Computed values

orthorhombic AgCl$_4$H$_2$Rb (I222) by PBEsol+D3 → average volume per atom 22.0 Å^3/atom
rhombohedral InLaPd$_2$ (R$\bar{3}$m) by HISS → calculated bandgap energy 0.00 eV
orthorhombic CdMg$_2$Pd$_3$Zn$_2$ (Immm) by r²SCAN → density ρ 8.118 g/cm³, mean nearest-neighbour distance 2.689 Å, a-axis lattice constant 3.623 Å, unit-cell edge length b 4.132 Å, c-axis length 16.70 Å, mean nearest-neighbour (NN) distance of magnesium for a coordination number of 12 2.818 Å
tetragonal InLaOY$_2$ (P4/mmm), cell parameters taken from Y$_2$ScInO by r²SCAN → near-Fermi-level density of states (DOS, window half-width ≈ 0.2 eV) 0.480 states/eV per atom, isotropically averaged Drude plasma energy 4.109 eV, ab-plane unscreened plasma frequency 4.320 eV, intraband plasma frequency ω$_p$ (E ∥ c) 3.652 eV, direction-averaged ρλ 16.11 10⁻¹⁶ Ω m², ρλ figure of merit for basal-plane transport 14.65 10⁻¹⁶ Ω m²
cuprite (Cu$_2$O) by LDA → average volume per atom 12.1 Å^3/atom [measured: volume 12.97 Å³/atom (diffraction)]
Cd2InAl3O8 (R-3m) by r²SCAN → conduction-band effective mass 0.29 m₀
V2MoCr (F-43m), -1.5% biaxial strain in the (001) plane by HSE06 → lowest zone-centre optic mode frequency (negative when imaginary) 244.6 cm⁻¹
orthorhombic HgInNO (Pmc2$_1$) by GGA-PBEsol → lowest zone-centre optic mode frequency (negative when imaginary) 37.59 cm⁻¹
rhombohedral Ba$_2$La$_4$O$_7$S (R3m) by BLYP → average volume per atom 22.7 Å^3/atom
trigonal Cl$_6$Cs$_2$InLi (P$\bar{3}$m1) by r²SCAN → directionally averaged hole effective mass (harmonic mean) 1.993 m₀
cubic F$_6$MnRb$_2$V (Fm$\bar{3}$m) by LAK → average volume per atom 15.0 Å^3/atom
rhombohedral GaRuSr$_2$ (R3m), at a pressure of 4.5 GPa by HSEsol → lowest zone-centre optic mode frequency (negative when imaginary) 84.66 cm⁻¹
tetragonal Ba$_5$OSb$_2$Te (P4/mmm) by HSE06 → lowest zone-centre optic mode frequency (negative when imaginary) -38.79 cm⁻¹
orthorhombic ordered HgSe$_{0.75}$Te$_{0.25}$ (Amm2) by LDA → Debye temperature derived from elastic moduli 142.8 K
RbLi2As (R-3m) by GGA-PBEsol → average volume per atom 24.9 Å^3/atom
rhombohedral ordered CaMg$_{1.5}$Zn$_{0.5}$ (R$\bar{3}$m) by r²SCAN → average volume per atom 25.9 Å^3/atom
tetragonal AsLaRu$_2$Si (I4mm) by WC → near-Fermi-level density of states (DOS, window half-width ≈ 0.2 eV) 0.456 states/eV per atom
rhombohedral Al$_2$MgTe$_4$ (R$\bar{3}$m) by PBEsol+D3 (remark: doubtful) → conduction-band effective mass 0.13 m₀
cubic OZr$_4$ (Pm$\bar{3}$m) by sX-LDA → near-Fermi-level density of states (DOS, window half-width ≈ 0.2 eV) 0.636 states/eV per atom
Ta4NbCN4 (P3m1) by PBEsol+SOC → near-Fermi-level density of states (DOS, window half-width ≈ 0.2 eV) 0.316 states/eV per atom
orthorhombic FeGaInMn (Pmmm), -2% biaxial strain parallel to (010) by HSE06 → average volume per atom 16.2 Å^3/atom
rhombohedral ordered Cd$_{0.6}$Zn$_{0.4}$Te (R3m), uniaxial strain ∥ [11$\bar{2}$0]: +3% by HSE06 (remark: without LO-TO splitting) → highest phonon wavenumber at q = 0 (without LO–TO splitting) 184 cm⁻¹
orthorhombic BaN$_8$OSi$_6$ (Imm2), at a pressure of 3 GPa by GGA-PBEsol → average volume per atom 11.8 Å^3/atom
tetragonal BaFeP$_2$Rh (I$\bar{4}$m2) by rev-vdW-DF2 → near-Fermi-level density of states (DOS, window half-width ≈ 0.4 eV) 0.522 states/eV per atom
cubic GeOSc$_3$ (Pm$\bar{3}$m), cell parameters taken from Sc$_3$SnO by r²SCAN → mean nearest-neighbour distance 2.400 Å, Ge-site bond length averaged over the 12 nearest neighbours 3.135 Å
cubic InIrMgZr (F$\bar{4}$3m), +1.5% biaxial strain parallel to (001) by LAK → E$_{strain}$ 3.360 meV/atom, average in-plane stress (σ$_{xx}$ + σ$_{yy}$)/2 (tensile > 0) 1.872 GPa
orthorhombic Si$_2$TaTiW$_2$ (Fmm2) by r²SCAN → formation energy -0.44 eV/atom
cubic FeGeRuTi (F$\bar{4}$3m), +3% strain along [001], no Poisson relaxation by r²SCAN → E$_{strain}$ 13.90 meV/atom, uniaxial stress (tension positive) 11.10 GPa
ZrTiNb2N2 (Pm), on the lattice of ZrTiMo2N2 by r²SCAN → resistivity ρ at 300 K 31.6 μΩ-cm
CaLa2Ni2 (P2/m) by LDA → near-Fermi-level density of states (DOS, window half-width ≈ 0.4 eV) 0.929 states/eV per atom
PdCu2Sn2 (P-6m2) by PET-OMat-S (machine-learned potential) → formation energy -0.13 eV/atom
trigonal ordered ZnSe$_{0.5}$Te$_{0.5}$ (P3m1) by SG4 → directionally averaged hole effective mass (harmonic mean) 0.230 m₀, arithmetic mean of the Voigt and Reuss shear moduli 24.03 GPa, E$_{VRH}$ 63.07 GPa, elastic stiffness c11 89.48 GPa, elastic stiffness c12 41.93 GPa